DFT results

At the r²SCAN level, Ru7Sc4SiAs5 [P4/nmm, #129] shows a bulk modulus of 185 GPa.
At the vdW-DF3-opt2 level, TiMgBi2O6 [Cm, #8] shows a density ρ of 7.08 g/cm³ and an E_compound − E_competing phases of 27 meV atom⁻¹.
According to r²SCAN, Heusler InCu2Lu [Fm-3m, #225] has an atomic volume of 17.1 Å3/atom. When it is measured, the volume is 17.24 Å³/atom (diffraction).
At the r²SCAN level, SrNiRuAs2 [P4/nmm] shows an atomic volume of 19.1 Å3/atom.
At the r2SCAN+U level, WNiHg2O6 [P312, #149] shows a density ρ of 8.53 g/cm³ and an E_compound − E_competing phases of 297 meV atom⁻¹.
According to r2SCAN+U+rVV10, PdMnRb2Cl6 [P4/mmm, #123] has a magnetic moment of 0.00 μB per atom.
According to r²SCAN, AlRb2F5 [P4/mmm, #123] has a calculated minimum direct band gap of 7.19 eV.
According to optB86b-vdW, TlOF [P6_3mc, #186] has a magnetic moment of 0.00 μB per atom.
According to r2SCAN+rVV10, orthorhombic K3SbS4 has a magnetic moment of 0.00 μB per atom.
According to r²SCAN, double perovskite MoMgSr2O6 [I4/m, #87] has an atomic volume of 12.3 Å3/atom. Measurements on MoMgSr2O6 (P-1) find a volume of 12.29 Å³/atom (diffraction).
According to r²SCAN, NaMn2SbTe [I4mm] has a highest magnetic moment on any atom of 4.16 μB, a saturation magnetization of 0.00 T and an energy advantage of parallel spin alignment over the best alternative arrangement of -350 meV per magnetic atom.
According to DD-r2SCANH with spin-orbit coupling, TaOIBr [C2/m] has a calculated E_gap of 2.17 eV.
At the r2SCAN+D4 level, SiClF3 [Cmc2_1, #36] shows a calculated E_gap of 7.13 eV.
At the r2SCAN+rVV10 level, LaSbAs [Cmce, #64] shows a formation energy from the elements of -1.19 eV/atom.
At the spin-polarised G₀W₀@HSE06 (with PBE+U's spin-orbit coupling added) level, MnF3 [C222_1, #20] (start: HSE06) shows a G0W0(HSE06) quasiparticle gap including SOC of 3.95 eV, an exchange splitting of the conduction band minimum from G0W0 on top of HSE06 including spin-orbit coupling of 2.42 eV and a HSE06+G0W0+SOC energy of the lowest empty d level relative to the conduction band minimum of 0.00 eV.
According to HSE, LuCsTe2 [I4/mcm, #140] has a calculated minimum direct band gap of 2.64 eV.